DFT results

Compound  Space group  Case  Method  Remark  Computed smallest direct gap [eV]  lab value
gaspéite (nickel carbonate)  -  +1% [11-20] uniaxial strain  r2SCAN  -  2.994  -
valentinite (antimony(III) oxide)  -  -  LAK  -  2.441  optical gap = 3.32 eV (taking the transition as direct, at an unstated temperature, by diffuse reflectance, on a powder)
ZrGe2O6  C222  -  PBE  -  4.328  -
tetragonal ordered HfGe0.5Si0.5O4  I-4m2  lattice parameters set to Hf2SnSiO8 values  HSE06  -  6.090  -
rhombohedral ordered ScGa0.5Al0.5S3  R3  -  GW (G0W0 from PBE)  -  2.833  -
beta-InGaO3  -  -1.5% [010] uniaxial strain  HSE06@PBE  -  3.510  unstrained InGaO3 (β-Ga2O3 type, C2/m): band gap = 3.3 eV (approximate)
trigonal ordered CuIn0.5Ga0.5O2  P-3m1  ε_biax = +2.4% in the (10-10) plane  HSE03  -  2.285  -
HfZrNi2Sn2  R3m  -2% uniaxial strain along [0001]  PBE  -  0.856  -
tetragonal Pb4SnSe5  I4/mmm  -  HSE03  doubtful: the gap is so narrow that the bands may be crossed or inverted  0.122  -
tetragonal BaTiO3 (BTO)  I4/m  ε_biax = -2% in the (001) plane  GLLB-SC  -  4.710  unstrained BaTiO3 (P4mm): smallest direct gap = 3.05 eV (298 K, optical absorption)
tetragonal ordered Sn0.25Si0.75  P-4m2  ε_biax = +3% in the (001) plane  PBE0  -  1.687  -
trigonal ZrSn3S4Se4  P3m1  -  PBE+D3(BJ)  -  0.844  -
tetragonal ordered Sr0.5Ca0.5TiO3  P4/mmm  -  r2SCAN  -  2.559  -
monoclinic Na2ZnSiO4 (sodium zinc orthosilicate)  Pc  ε_biax = +1.2% in the (001) plane  r2SCAN  -  4.000  -
tetragonal Pb3S2Se  I4/mmm  ε_biax = +1.6% in the (001) plane  PBE  -  0.520  -
tetragonal YIn2GaN4  I4/mmm  lattice parameters set to YSc2GaN4 values  PBEsol  -  0.554  -
cubic Li2NaSb  Fm-3m  lattice parameters set to Li2NaBi values  PBEsol0  -  3.111  -
monoclinic Ba2LaAg5Te6  C2/m  -  HSE06@PBE  -  1.883  -
sinoite (disilicon dinitride oxide)  -  under uniaxial strain of +3% in the [010] direction, other dimensions fixed  HSE06@PBE  -  6.229  -
Sc2O3  P-3m1  -  B3LYP  -  5.925  Sc2O3 (cubic, Ia-3): band gap = 6.0 eV
monoclinic Ga3Al3As2Sb4  Cm  -  HSE06@PBE  -  1.002  -
WS2  -  sheet  HSE06  -  2.538  -
rhombohedral ordered InGa0.5Al0.5O3  R3  pressure: 6 GPa  HSE06@PBE  -  4.171  -
cubic Ba2SnTiO6  Fm-3m  -2% [001] uniaxial strain  WC  -  2.935  -